Simulation summary

DFT-LDA predicts that GaIn$_5$N$_6$ [Cm] (-0.8% uniaxial deformation along [001]) has an E$_{strained}$ − E$_{unstrained}$ of 0.493 meV per atom and a uniaxial stress σ (positive in tension) of -1.198 GPa.
PET-OMat-S (machine-learned potential) gives W$_2$ZnCdO$_8$ [P2] (+3% uniaxial deformation along [010]) an atomic volume of 12.6 Å³ per atom.
DFT (PBE) gives ordered Sn$_{0.5}$Si$_{0.5}$O$_2$ [I$\bar{4}$] a Voigt–Reuss–Hill shear modulus of 14.08 GPa, a polycrystalline Young's modulus (Hill) of 34.56 GPa, a second-order elastic constant C$_{11}$ of 48.00 GPa, a second-order elastic constant C$_{12}$ of -4.90 GPa and a second-order elastic constant C$_{13}$ of 17.20 GPa.
PBEsol+D3(BJ) predicts that ZnSiN2 [P-6m2] has an electronic DOS in a window of about ±0.2 eV centered on the Fermi energy of 0.260 states/eV per atom.
DFT (PBEsol) gives W$_2$Li$_2$O$_7$ [P$\bar{1}$] (biaxially strained by +2% in the (001) plane) a CBM effective mass of 3.37 m_e.
GLLB-SC gives SiO$_2$ [C2/c] (-2.25% strain along [100], no Poisson relaxation) (remark: doubtful) a harmonic average of the effective mass of holes over crystal directions of 3.922 m_e.
DFT (PBE) gives VNbTa$_2$O$_{10}$ [Pm] (biaxially strained by -1.6% in the (001) plane) (remark: doubtful) a CBM effective mass of 1.56 m_e.
GW (G0W0@PBE) predicts that AlGaB$_2$N$_4$ [P3m1] has a calculated electronic band gap of 4.88 eV.
DFT (PBEsol) predicts that Zr$_2$CN [P4/mmm] (-1.5% uniaxial deformation along [001]) has a cell parameter a of 3.272 Å, a c-axis length of 4.542 Å, a mass per unit volume of 7.119 g cm⁻³, a nearest-neighbor distance averaged over all atoms of 2.271 Å, a distance from carbon to the closest atom in its first coordination shell of 2.271 Å and a longest C bond length in the first coordination shell of 2.314 Å.
PET-OMAD-S (machine-learned potential) gives Cd$_2$Hg$_2$BeTe$_5$ [R3m] a lowest ω$_{opt}$(Γ) (< 0 if imaginary) of 16.02 cm^-1.
DFT (PBE) gives Ti$_2$LaKO$_6$ [Amm2] (remark: without LO-TO splitting) a maximum zone-center phonon frequency (no LO-TO splitting) of 712 cm^-1.
Stillinger-Weber (force field) gives ordered CdS$_{0.8}$Te$_{0.2}$ [R3m] a lowest ω$_{opt}$(Γ) (< 0 if imaginary) of 43.06 cm^-1.
DFT (PBEsol) gives ordered Sn$_{0.25}$Ge$_{0.75}$O$_2$ [Cmmm] (-4.5% uniaxial deformation along [001]) a CBM effective mass of 0.20 m_e.
DFT (PBE) predicts that Zn$_9$CoMg$_3$Si$_5$ [P$\bar{6}$2m] has a cell parameter a of 7.273 Å and a c-axis length of 6.181 Å.
DFT (PBEsol) gives rock-salt TaC [Fm$\bar{3}$m] an atomic volume of 11.0 Å³ per atom. Experiment gives TaC (Fm-3m) a volume of 11.04 Å³/atom (diffraction).
DFT (PBE) gives Sr2ZrSnO6 [I4/m] (remark: doubtful) a harmonic average of the effective mass of holes over crystal directions of 2.549 m_e.
DFT (PBE) predicts that Pt$_3$IrSi$_4$ [Pm] has an electronic DOS in a window of about ±0.2 eV centered on the Fermi energy of 0.242 states/eV per atom.
DFT (PBEsol) predicts that TiBaO$_3$ [P6$_3$/mmc] has an atomic volume of 13.4 Å³ per atom. When TiBaO3 (R3m) is measured, the volume is 12.83 Å³/atom (diffraction).
DFT (PBE) gives stannite SnCdCu$_2$Se$_4$ [I$\bar{4}$2m] a cell parameter a of 5.908 Å, a c-axis length of 11.59 Å, a mass per unit volume of 5.534 g cm⁻³, a nearest-neighbor distance averaged over all atoms of 2.493 Å, a distance from copper to the closest atom in its first coordination shell of 2.439 Å and a longest Cu bond length in the first coordination shell of 2.439 Å. Measurements on it find a = 5.814, c = 11.47 Å (stannite, 300 K) and a density of 5.75 g/cm³ (tetragonal, experimental density).
DFT (PBE) gives TiNb$_3$O$_8$ [C222] (remark: doubtful: it includes the strain energy of another functional's geometry) an E$_f$ of -2.56 eV per atom.
PET-MAD-S 1.6 (machine-learned potential) predicts that Pt$_2$Si$_3$ [P6$_3$/mmc] (biaxially strained by +0.8% in the (0001) plane) has a lowest ω$_{opt}$(Γ) (< 0 if imaginary) of 19.26 cm^-1.
HSE06 hybrid DFT gives Pb$_2$Cs$_2$Cl$_3$Br$_3$ [P$\bar{4}$m2] (biaxially strained by +2% in the (001) plane) a calculated smallest valence-to-conduction band gap at the same k-point of 2.787 eV. Experimentally, unstrained CsPbBr1.5Cl1.5 (alloy, Pnma) has a band gap of 2.6 eV (diffuse reflectance).
DFT (PBE) gives ordered Hf$_{0.25}$Ti$_{0.75}$Si [P2$_1$/m] (biaxially strained by +3% in the (001) plane) an atomic volume of 16.3 Å³ per atom.
SCAN gives beta-tin Si [I41/amd] (+4.5% uniaxial strain along [110]) an electronic DOS in a window of about ±0.2 eV centered on the Fermi energy of 0.344 states/eV per atom, an average v$_F$ of 13.20 10⁵ m/s, an E$_{strained}$ − E$_{unstrained}$ of 18.19 meV per atom and a uniaxial stress σ (positive in tension) of 7.463 GPa.
DFT (PBE) gives Li$_4$Ag$_3$NaS$_4$ [P$\bar{4}$3m] (biaxially strained by +1% in the (001) plane) an atomic volume of 18.7 Å³ per atom.
RPBE predicts that a sheet of ReSeTe has an electronic DOS in a window of about ±0.2 eV centered on the Fermi energy of 0.749 states/eV per atom.
PET-OMat-S (machine-learned potential) predicts that Cd5S2Se2Te [I-4m2] (-1.5% uniaxial strain along [001]) has an E$_{strained}$ − E$_{unstrained}$ of 0.490 meV per atom and a uniaxial stress σ (positive in tension) of -0.356 GPa.
DFT (PBEsol) gives ZnMg$_2$CdO$_4$ [Amm2] a cell parameter a of 3.331 Å, a b-axis length of 7.887 Å, a c-axis length of 8.210 Å, a mass per unit volume of 4.472 g cm⁻³, a nearest-neighbor distance averaged over all atoms of 1.986 Å and a distance from zinc to the closest atom in its first coordination shell of 1.991 Å.
DFT (PBEsol) predicts that CuNi [Pmma] has an energy relative to the P$\bar{6}$m2 ordering of 27.21 meV per atom.
HSE06 hybrid DFT predicts that wurtzite GaN [P63mc] has a calculated electronic band gap of 3.43 eV. As measured, it has a band gap of 3.4 eV (hexagonal).
DFT (PBE) gives HfMg [Cmcm] an electronic DOS in a window of about ±0.2 eV centered on the Fermi energy of 1.124 states/eV per atom and an average v$_F$ of 2.688 10⁵ m/s.
optB86b-vdW gives ordered Zr$_{0.5}$Ti$_{0.5}$Se$_2$ [P$\bar{4}$m2] (remark: doubtful: so small a gap may close between the k-points) a calculated electronic band gap of 0.03 eV.